First-principles data

Q: What does revTPSS give for a neutral vacancy on the zinc sublattice (V(Zn)) in L21 AuAgZn2 (periodic cell with 32 atoms)?
A: The near-Fermi-level density of states (DOS, window half-width ≈ 0.4 eV) is 0.257 states/eV per atom.

Q: What does DFT (PBE) give for Al3FeCo2Ni2 (I4mm)?
A: The near-Fermi-level density of states (DOS, window half-width ≈ 0.4 eV) is 0.579 states/eV per atom, the DOS spin polarization near EF is -21.48 % and the maximum spin magnetic moment on a single atom is 2.792 Bohr magnetons.

Q: What does DFT (PBE) give for a neutral ruthenium-on-nickel antisite defect (Ru(Ni)) in Ru3Ni (P-6m2) (+1% biaxial strain in the (0001) plane, 36-atom supercell)?
A: The near-Fermi-level density of states (DOS, window half-width ≈ 0.4 eV) is 1.071 states/eV per atom.

Task: estimate the PBE+D2 result for TiNb3Mo2C3 (P3m1).
Answer: near-Fermi-level density of states (DOS, window half-width ≈ 0.4 eV) 0.533 states/eV per atom

Task: estimate the DFT (PBEsol) result for a tin atom occupying a molybdenum lattice site (Sn(Mo)) in TiMoN2 (P-6m2) (x_Sn = 25%).
Answer: near-Fermi-level density of states (DOS, window half-width ≈ 0.4 eV) 0.514 states/eV per atom

Q: What does optB88-vdW give for LaNi4Pt (Cmmm)?
A: The near-Fermi-level density of states (DOS, window half-width ≈ 0.4 eV) is 1.077 states/eV per atom, the DOS spin polarization near EF is -20.46 %, the maximum spin magnetic moment on a single atom is 0.283 Bohr magnetons and the ΔE_mix vs. P6/mmm LaNi5 and P6/mmm LaPt5 is -80.34 meV/atom.

Task: estimate the DFT (PBE) result for half-Heusler NiZnSb.
Answer: near-Fermi-level density of states (DOS, window half-width ≈ 0.4 eV) 0.372 states/eV per atom

Q: What does LAK give for a tellurium atom occupying a phosphorus lattice site (Te(P)) in MgCuPI (Pmm2) (x_Te = 25%) (remark: doubtful)?
A: The near-Fermi-level density of states (DOS, window half-width ≈ 0.4 eV) is 0.233 states/eV per atom.

Q: What does DFT (PBE) give for IrPt (Pmmn)?
A: The near-Fermi-level density of states (DOS, window half-width ≈ 0.4 eV) is 1.162 states/eV per atom.

Task: estimate the DFT (PBE) result for Ti3MoAl8 (Imm2).
Answer: near-Fermi-level density of states (DOS, window half-width ≈ 0.4 eV) 0.560 states/eV per atom

Q: What does rVV10 give for a neutral vacancy on the zirconium sublattice (V(Zr)) in rocksalt ZrN (periodic cell with 32 atoms)?
A: The near-Fermi-level density of states (DOS, window half-width ≈ 0.4 eV) is 0.327 states/eV per atom.

Q: What does WC give for a neutral V-on-Nb antisite in VTaNbC3 (P3m1) (24-atom cell)?
A: The near-Fermi-level density of states (DOS, window half-width ≈ 0.4 eV) is 0.427 states/eV per atom.

Q: What does DFT (PBE) give for a neutral Hf vacancy in a sheet of HfSnS2Se2 (36-atom cell) (remark: doubtful)?
A: The near-Fermi-level density of states (DOS, window half-width ≈ 0.4 eV) is 0.160 states/eV per atom.

Q: What does DFT (PBE) give for a boron atom occupying a nitrogen lattice site (B(N)) (next to 3 Hf and 3 Zr) in HfZrTiN3 (P3m1) (substitution level 1/12)?
A: The near-Fermi-level density of states (DOS, window half-width ≈ 0.4 eV) is 0.350 states/eV per atom.

Q: What does r2SCAN meta-GGA give for lautite (CuAsS) (Pnma)?
A: The near-Fermi-level density of states (DOS, window half-width ≈ 0.4 eV) is 0.076 states/eV per atom.

Task: estimate the r2SCAN meta-GGA result for a substitutional platinum impurity (Pt(Pd)) in fcc Pd (substitution level 1/27) (remark: doubtful).
Answer: near-Fermi-level density of states (DOS, window half-width ≈ 0.4 eV) 1.508 states/eV per atom

Q: What does GFN1-xTB (tight binding) give for a gallium atom occupying a silicon lattice site (Ga(Si)) (next to 1 Ge and 3 Si) in Si2CGe (P3m1) (x_Ga = 5.56%)?
A: The near-Fermi-level density of states (DOS, window half-width ≈ 0.4 eV) is 0.208 states/eV per atom.

Task: estimate the r2SCAN meta-GGA result for a gallium atom occupying an indium lattice site (Ga(In)) in TaInSe2 (P-6m2) (x_Ga = 11.1%).
Answer: near-Fermi-level density of states (DOS, window half-width ≈ 0.4 eV) 0.419 states/eV per atom

Q: What does DFT (PBEsol) give for a neutral vacancy on the cobalt sublattice (V(Co)) in Cr2CoNiSb2 (R3m) (periodic cell with 24 atoms)?
A: The near-Fermi-level density of states (DOS, window half-width ≈ 0.4 eV) is 0.813 states/eV per atom, the DOS spin polarization near EF is 82.77 %, the net spin magnetic moment per cell is 21.02 Bohr magnetons and the maximum spin magnetic moment on a single atom is 3.024 Bohr magnetons.

Q: What does DFT (PBEsol) give for epsilon-Fe3N?
A: The near-Fermi-level density of states (DOS, window half-width ≈ 0.4 eV) is 0.917 states/eV per atom, the DOS spin polarization near EF is -36.34 % and the maximum spin magnetic moment on a single atom is 1.952 Bohr magnetons.
In experiments on it, the ordered moment is 2 μB (powder, for Fe, SQUID magnetometry).

Task: estimate the DFT (PBE) result for BaSrCa2Nb4O12 (I4mm).
Answer: near-Fermi-level density of states (DOS, window half-width ≈ 0.4 eV) 0.256 states/eV per atom

Task: estimate the PW91 result for Ga substituting for Ni (6-fold site) in Ni3S4 (Fd-3m) (16.7% Ga).
Answer: near-Fermi-level density of states (DOS, window half-width ≈ 0.4 eV) 0.642 states/eV per atom

Task: estimate the GFN1-xTB (tight binding) result for TaWMo2Se8 (Pmm2).
Answer: near-Fermi-level density of states (DOS, window half-width ≈ 0.4 eV) 0.303 states/eV per atom

Q: What does r2SCAN meta-GGA give for a gallium atom occupying a silicon lattice site (Ga(Si)) (next to 1 Mo, 3 Nb, 9 Si and 1 Ti) in TiNb2MoSi8 (C222) (substitution level 1/16)?
A: The near-Fermi-level density of states (DOS, window half-width ≈ 0.4 eV) is 0.349 states/eV per atom.